Simulation summary

Compound & Space group & Case & Theory & Remark & Result & expt. \\
\hline
Al3Ga3P4As2 & Pmm2, No. 25 & - & PBEsol & doubtful & low-frequency dielectric constant 12.1 & - \\
SnGe8Pb3 & Pmm2, No. 25 & - & v2-sregTM & - & mean density of states in a window of roughly ±0.4 eV centred on EF 0.163 states/eV per atom & - \\
orthorhombic CuGeO3 & - & - & rVV10 & not the ground state & average volume per atom 12.3 A^3/atom & volume = 11.98 Å³/atom (diffraction) \\
Ti-Mo-Co compound Ti5MoCo4 & P4/mmm, No. 123 & - & EAM (force field) & - & average volume per atom 14.7 A^3/atom & - \\
Ba2IrO4 (barium iridium oxide) & I4/mmm, No. 139 & -0.5% uniaxial strain along [110] & MACE-MPA-0 (machine-learned potential) & without LO-TO splitting & maximum zone-center phonon frequency (no LO-TO splitting) 486 cm^-1 & - \\
Sr2SCl2 & R-3m, No. 166 & - & rev-vdW-DF2 & doubtful & c-axis lattice thermal conductivity at 300 K 0.977 W m⁻¹ K⁻¹ & - \\
Zr-Pt-Li-Zn compound Zr3Pt2LiZn3 & P-62m, No. 189 & - & PET-OMAD-S (machine-learned potential) & - & lowest optical-branch frequency at the BZ center (negative for an imaginary mode) 102.4 cm^-1 & - \\
Sn3ZrS7Se & R3m, No. 160 & - & r2SCAN & - & lowest optical-branch frequency at the BZ center (negative for an imaginary mode) 30.66 cm^-1; mean phonon thermal conductivity κph at a temperature of 300 K 1.973 W m⁻¹ K⁻¹; lattice thermal conductivity perpendicular to the c axis at 300 K 1.904 W m⁻¹ K⁻¹; c-axis lattice thermal conductivity at 300 K 2.110 W m⁻¹ K⁻¹; direction-averaged lattice contribution to the thermal conductivity at 300 K with every element isotopically pure 1.986 W m⁻¹ K⁻¹ & - \\
Mg2SiO4 & Fd-3m & +3% uniaxial strain along [111] & HSE06 & - & calculated band-gap energy 6.67 eV & unstrained Mg2SiO4 (forsterite, Pnma): band gap = 8.4 eV (single crystal) \\
GeS2 & Pnnm, No. 58 & - & vdW-DF-C09 & - & average volume per atom 21.2 A^3/atom & GeS2 (I-42d): volume = 22.88 Å³/atom (diffraction) \\
LaMnGa & P4/nmm & - & HSE06 & not the ground state; doubtful; without LO-TO splitting & maximum zone-center phonon frequency (no LO-TO splitting) 185 cm^-1 & - \\
TiCdSeO6 & P312, No. 149 & - & LDA+U & without LO-TO splitting & maximum zone-center phonon frequency (no LO-TO splitting) 694 cm^-1 & - \\
Ta-Al compound TaAl2 & Cmcm, No. 63 & - & r2SCAN & - & bulk resistivity at room temperature 14.1 μΩ-cm & - \\
Bi2S2Se & Immm, No. 71 & - & PBEsol+D3(BJ) & doubtful & reciprocal of the direction-averaged inverse hole effective mass 0.345 m0 & - \\
CdHg3S3Se & R3m & - & PBEsol & without LO-TO splitting & maximum zone-center phonon frequency (no LO-TO splitting) 278 cm^-1 & - \\
TeAsCl & P63mc & - & HSE06+D3 & - & unit-cell parameter a 3.870 Å; unit-cell parameter c 12.38 Å; ρ_calc 4.922 g/cm³; nearest-neighbor distance averaged over all atoms 2.744 Å; shortest center-to-vertex distance in the Te coordination polyhedron 2.737 Å; maximum first-shell Te–neighbour separation r_max 2.737 Å & - \\